At the r2SCAN level, rhombohedral In₃Ga₄P₇ [R3m] shows a volume of 22.6 Å³/atom.
According to SevenNet-0 (machine-learned potential), tetragonal BaSrCa₂Sb₂O [I4mm] (-3.6% biaxial strain in the (001) plane) has a volume of 29.3 Å³/atom.
At the r2SCAN level, cubic ScAlF₆ [Fm-3m] shows a volume of 13.9 Å³/atom.
According to MS2, rhombohedral LaPd₂Al [R-3m] has a volume of 20.5 Å³/atom.
According to PET-OMat-S+D3(BJ) (machine-learned potential), orthorhombic ordered Mg₀.₅Zn₀.₅O [Pmn2₁] has a volume of 12.5 Å³/atom.
In experiments on SiC (R3m) at ambient pressure, the volume is 10.35 Å³/atom (diffraction). At the MEAM (force field) level, SiC [Imm2] (at 5 GPa) shows a volume of 10.0 Å³/atom.
At the HISS level, Sn2Se [P63/mmc] (remark: doubtful: it relaxed to a cell whose proportions differ from the given one's by over 8%) shows a volume of 26.1 Å³/atom.
At the PBEsol level, tetragonal Sc₄HfAg [P4/mmm] shows a volume of 21.8 Å³/atom.